{"formula": "rhombohedral Mg2Ga2O5", "sg": "No. 160", "xc": "GGA-PBEsol", "average volume per atom [Å³ per atom]": 11}
{"formula": "hcp Cu", "observed": "Cu (Fm-3m): volume = 11.81 Å³/atom (diffraction)", "xc": "GFN1-xTB (tight binding)", "average volume per atom [Å³ per atom]": 14}
{"formula": "monoclinic SnSi4C3Ge2", "sg": "No. 8", "xc": "r²SCAN", "frequency of the lowest Γ-point optical mode (negative values denote imaginary frequencies) [cm-1]": 93.66}
{"formula": "monoclinic FrK2I2Cl", "sg": "No. 8", "xc": "r²SCAN", "remark": "doubtful", "harmonic mean of the directional hole effective masses [m_e]": 1.945}